With PET-MAD-S 1.6 (machine-learned potential), we obtain for Ga3Te4 (Fd-3m, No. 227) (remark: without LO-TO splitting) a highest zone-center phonon frequency of 177 cm-1.
Calculations on DyOPZn (R-3m, No. 166) with DFT-PBEsol yield a density of 7.098 g/cm³, a mean distance to the nearest neighbour of 2.303 Å, a lattice constant a of 3.840 Å, a lattice constant c of 30.20 Å and a mean distance from the Dy site to its 4 nearest neighbours of 2.275 Å. Measurements on DyOPZn (R-3m) find a = 3.891 Å.
With DFT-r2SCAN, we obtain for C2MoNbTa2 (P3m1, No. 156) a density of 11.74 g/cm³, a mean distance to the nearest neighbour of 2.167 Å, a lattice constant a of 3.108 Å, a lattice constant c of 9.720 Å and a mean distance from the Nb site to its 3 nearest neighbours of 2.184 Å.
With PET-MAD-S 1.6 (machine-learned potential), we obtain for VW3 (Cmmm) (+1% biaxial strain in the (001) plane) an energy relative to the unstrained cell of 3.825 meV/atom and a mean in-plane stress, positive in tension of 3.964 GPa.
Calculations on Zr3TiO8 (Amm2) with SCAN yield a theoretical smallest direct gap of 3.307 eV.
Calculations on B2 TiPd (Pm-3m) with DFT-r2SCAN (remark: doubtful: it includes the strain energy of another functional's geometry) yield a formation energy of -0.47 eV/atom.
With DFT-PBE, we obtain for Al6TaTi (P4/mmm, No. 123) (ε_biax = -0.5% in the (001) plane) a density of states within about 0.2 eV of the Fermi level of 0.273 states/eV per atom, an energy relative to the unstrained cell of 0.815 meV/atom and a mean in-plane stress, positive in tension of -1.532 GPa.
With DFT-PBEsol, we obtain for MnV3 (Cmmm, No. 65) (remark: doubtful: it includes the strain energy of another functional's geometry) a formation energy of -0.10 eV/atom.
With PET-OMat-S (machine-learned potential), we obtain for C5Hf3Zr2 (R-3m, No. 166) (under uniaxial strain of -1% in the [0001] direction) an energy relative to the unstrained cell of 1.465 meV/atom and a uniaxial stress, positive in tension of -3.693 GPa.
With PW91, we obtain for GeO8SiZr2 (I-4, No. 82) (under uniaxial strain of -2.4% in the [110] direction) an energy relative to the unstrained cell of 5.353 meV/atom and a uniaxial stress, positive in tension of -6.795 GPa.
Calculations on CuNb (P-6m2, No. 187) with DFT-r2SCAN yield a formation energy of 0.26 eV/atom.
Calculations on TiWO5 (C2) with DFT-PBEsol (remark: doubtful) yield a mean electron effective mass of 1.94 m_e.